First-principles data

Task: estimate the DFT-PBEsol result for AlAg (Pmmn).
Answer: atomic volume 16.1 Å³ per atom
Experimentally, AlAg (R-3m) has a volume of 17.18 Å³/atom (diffraction).

Q: What does PET-MAD-S 1.6 (machine-learned potential) give for TiSiC$_{2}$ (P6$_{3}$mc) (remark: without LO-TO splitting)?
A: The maximum zone-center phonon frequency (no LO-TO splitting) is 820 cm^-1.

Q: What does DFT-PBE give for AlInZn$_{3}$O$_{6}$ (R3m) (+1.5% uniaxial strain parallel to [11$\bar{2}$0])?
A: The c is 41.74 Å, the ρ is 5.461 g/cm3, the nearest-neighbor distance averaged over all atoms is 1.975 Å, the minimum first-shell coordination distance d$_{min}$ of In is 2.197 Å, the maximum distance from In to its first-shell neighbors is 2.217 Å and the strain averaged over the two transverse directions is -0.493 %.

Q: What does PBE+D3(BJ) give for NbLaS$_{4}$ (Cm) (remark: doubtful)?
A: The D(E) averaged from about 0.2 eV below to about 0.2 eV above E$_{F}$ is 0.278 states/eV per atom.

Task: estimate the PET-OMat-S (machine-learned potential) result for La2O3 (P-3m1) (remark: without LO-TO splitting).
Answer: maximum zone-center phonon frequency (no LO-TO splitting) 428 cm^-1
Measurements on it find a highest zone-centre phonon of 408 cm⁻¹ (single crystal, Raman spectroscopy).

Q: What does DFT (LDA) give for potassium bismuth sulfide (KBiS$_{2}$) (R$\bar{3}$m)?
A: The lowest zone-centre optic mode frequency (negative when imaginary) is 77.22 cm^-1.

Task: estimate the revPBE result for alpha-sodium metaaluminate (remark: doubtful: it includes the strain energy of another functional's geometry).
Answer: ΔE$_{f}$ -2.41 eV atom⁻¹
Measurements on NaAlO2 (Pna21) find a formation enthalpy of -1137.3 kJ/mol, or -2.9468 eV/atom (298 K).

Task: estimate the DFT-PBE result for TiHfC$_{2}$ (P4/mmm).
Answer: atomic volume 11.5 Å³ per atom

Task: estimate the DFT-PBEsol result for Mg$_{2}$SSe (P$\bar{4}$m2) (+0.8% uniaxial strain parallel to [001]).
Answer: calculated lowest direct band-gap energy E$_{dir}$ 2.690 eV

Task: estimate the DFT-PBE result for wurtzite BeSe (P63mc).
Answer: static dielectric constant ε$_{0}$ 7.7

Q: What does DFT-HSE06 give for tetragonal lead titanium oxide (P4mm) (+1.2% uniaxial strain parallel to [001])?
A: The calculated lowest direct band-gap energy E$_{dir}$ is 3.889 eV.

Q: What does PET-OMat-S (machine-learned potential) give for Zr2CrB2 (P4/mbm) (remark: not the ground state; without LO-TO splitting)?
A: The maximum zone-center phonon frequency (no LO-TO splitting) is 649 cm^-1.

Q: What does DFT-PBE give for Ge$_{7}$Si$_{3}$ (R3m) (+1.5% uniaxial strain parallel to [0001])?
A: The a-axis length is 4.003 Å, the c is 49.82 Å, the ρ is 4.269 g/cm3, the nearest-neighbor distance averaged over all atoms is 2.447 Å, the minimum first-shell coordination distance d$_{min}$ of Ge is 2.451 Å and the maximum distance from Ge to its first-shell neighbors is 2.521 Å.

Q: What does GW (G0W0 from PBE) give for calcium phosphide (Ca$_{3}$P$_{2}$) (P$\bar{3}$m1) (uniaxial ε_[11$\bar{2}$0] = +2%, ε$_{⊥}$ = 0)?
A: The calculated lowest direct band-gap energy E$_{dir}$ is 2.581 eV.

Task: estimate the PET-MAD-S 1.6 (machine-learned potential) result for PbBa$_{2}$GeF$_{12}$ (C2/m).
Answer: ΔE$_{f}$ -3.19 eV atom⁻¹

Q: What does DFT-PBEsol give for V$_{4}$HfC$_{3}$ (P6$_{3}$/mmc) (at 2.5 GPa)?
A: The atomic volume is 10.8 Å³ per atom.

Q: What does DFT (LDA) give for Cu$_{2}$AgGe (F$\bar{4}$3m) (at 6 GPa)?
A: The D(E) averaged from about 0.2 eV below to about 0.2 eV above E$_{F}$ is 0.214 states/eV per atom and the average Fermi velocity is 10.67 10⁵ m/s.

Task: estimate the DFT-PBEsol result for MnFeNi6 (P4/mmm).
Answer: D(E) averaged from about 0.2 eV below to about 0.2 eV above E$_{F}$ 0.763 states/eV per atom, spin polarisation near the Fermi level -32.89 % and maximum site-projected spin moment 3.206 Bohr magnetons

Task: estimate the DFT-PBE result for TiZr$_{2}$HfSi$_{4}$ (Pm) ((001) biaxial strain, ε = -3%) (remark: doubtful: the average over energy may be far from the value at the Fermi level itself, and can even change the other way).
Answer: D(E) averaged from about 0.4 eV below to about 0.4 eV above E$_{F}$ 0.332 states/eV per atom

Q: What does DFT-PBEsol give for SnGe3 (P-4m2) (+2% biaxial strain in the (110) plane, other dimensions held)?
A: The D(E) averaged from about 0.2 eV below to about 0.2 eV above E$_{F}$ is 0.069 states/eV per atom, the elastic strain energy is 7.983 meV/atom and the mean in-plane normal stress in the tension-positive convention is 2.482 GPa.

Task: estimate the DFT-PBEsol result for Al$_{5}$In$_{3}$P$_{2}$Bi$_{2}$Sb$_{4}$ (Cm).
Answer: ΔE$_{f}$ -0.06 eV atom⁻¹

Task: estimate the DFT-PBE result for WSnO$_{5}$ (Pm) (remark: doubtful).
Answer: calculated lowest direct band-gap energy E$_{dir}$ 1.199 eV

Q: What does rSCAN give for Zr$_{2}$GeSiO$_{8}$ (I$\bar{4}$) ((001) biaxial strain, ε = -3%)?
A: The calculated lowest direct band-gap energy E$_{dir}$ is 5.136 eV.

Task: estimate the DFT-PBEsol result for kesterite copper zinc tin sulfide (+1.5% uniaxial strain parallel to [001]).
Answer: calculated lowest direct band-gap energy E$_{dir}$ 0.148 eV

Q: What does PET-MAD-S 1.6 (machine-learned potential) give for NbTaN$_{2}$ (P$\bar{6}$m2)?
A: The atomic volume is 10.6 Å³ per atom.

Task: estimate the PET-OMAD-S+D3(BJ) (machine-learned potential) result for Sr$_{2}$RbCsCl$_{6}$ (Amm2).
Answer: atomic volume 30.4 Å³ per atom

Q: What does DFT-PBE give for Al$_{2}$Sc$_{2}$InYN$_{6}$ (C2) (-0.8% uniaxial strain parallel to [010])?
A: The maximum distance from In to its first-shell neighbors is 2.372 Å and the strain averaged over the two transverse directions is 0.198 %.

Q: What does DFT-PBEsol give for K2AuFeH6 (P4/mmm)?
A: The D(E) averaged from about 0.2 eV below to about 0.2 eV above E$_{F}$ is 0.527 states/eV per atom, the spin polarisation near the Fermi level is -80.86 % and the maximum site-projected spin moment is 2.167 Bohr magnetons.

Q: What does DFT (LDA) give for W$_{4}$TaGeSi$_{9}$ (I4mm) (remark: doubtful: it includes the strain energy of another functional's geometry)?
A: The ΔE$_{f}$ is -0.39 eV atom⁻¹.

Task: estimate the DFT-PBEsol result for V$_{3}$HfO$_{8}$ (Pm).
Answer: ΔE$_{f}$ -2.65 eV atom⁻¹

Task: estimate the DFT-PBEsol result for TiGa$_{2}$SrO$_{6}$ (P4/mmm).
Answer: electron effective mass m* 0.95 m₀

Task: estimate the DFT-PBE result for In$_{3}$SrKP$_{4}$ (P$\bar{4}$3m).
Answer: lowest zone-centre optic mode frequency (negative when imaginary) 58.92 cm^-1